Calculated properties

* Na$_2$TiO$_3$ in C2/c: MACE-MPA-0 (machine-learned potential) average volume per atom 11.4 Å³/atom
* ordered Ta$_{0.5}$Nb$_{0.5}$WS$_4$ in P1: optB88-vdW average volume per atom 18.8 Å³/atom
* SnGeSc₂Te₅ in Cm: PET-MAD-S 1.6 (machine-learned potential) average volume per atom 30.7 Å³/atom
* KBiAlTaO$_6$ in P4mm: DFT (PBE) average volume per atom 12.3 Å³/atom
* TiCo$_2$Al in P4/mmm: DFT (PBE) average volume per atom 12.5 Å³/atom
* Sn4Ge10SiC in Pm: PET-OMAD-S (machine-learned potential) average volume per atom 23.5 Å³/atom
* Sn5GeN8 in Pm: PET-MAD-S 1.6+D3(BJ) (machine-learned potential) average volume per atom 15.7 Å³/atom
* Th$_4$As$_3$PTe$_4$ in I$\bar{4}$2m: SevenNet-l3i5 (machine-learned potential) average volume per atom 27.3 Å³/atom
* orthorhombic TiNiSi: MACE-MPA-0 (machine-learned potential) average volume per atom 13.3 Å³/atom [lab value: volume 13.19 Å³/atom (diffraction)]
* Cs2PtC2 in P-3m1: DFT (PBE) average volume per atom 30.1 Å³/atom [lab value: volume 28.71 Å³/atom (diffraction)]
* ordered Ta$_{0.5}$Nb$_{0.5}$WSe$_4$ in Pmm2: GFN1-xTB (tight binding) average volume per atom 18.4 Å³/atom
* NbWS$_4$ in Pm: PBE+D3(BJ) average volume per atom 17.8 Å³/atom